{"compound": "trigonal bismuth monotelluride (BiTe)", "space_group": "P-3m1, #164", "experimental value": "volume = 33.89 Å³/atom (diffraction)", "method": "r2SCAN+rVV10", "V/N [Å³/atom]": 35.1}
{"compound": "tetragonal HfCd8Zn7Si16P32", "space_group": "I-4, #82", "method": "DFT (r2SCAN)", "V/N [Å³/atom]": 20.2}
{"compound": "trigonal Bi4GeSe7", "space_group": "P-3m1, #164", "method": "r2SCAN+rVV10", "V/N [Å³/atom]": 27.9}
{"compound": "monoclinic Na2AgAl3(P2S6)3", "space_group": "C2, #5", "method": "r2SCAN+rVV10", "V/N [Å³/atom]": 20.6}
{"compound": "rhombohedral Pt9Ag17Ge", "space_group": "R3m, #160", "method": "DFT (r2SCAN)", "V/N [Å³/atom]": 16.4}
{"compound": "ScAsTe", "space_group": "Pnma", "method": "r2SCANh", "V/N [Å³/atom]": 22.4}
{"compound": "triclinic Bi5CoFe4O15", "space_group": "P1, #1", "method": "DFT (r2SCAN)", "V/N [Å³/atom]": 13.4}
{"compound": "double perovskite Ba2MnMoO6", "space_group": "Fm-3m, #225", "experimental value": "volume = 13.69 Å³/atom (diffraction)", "method": "hybrid DFT (HSE06)", "V/N [Å³/atom]": 13.7}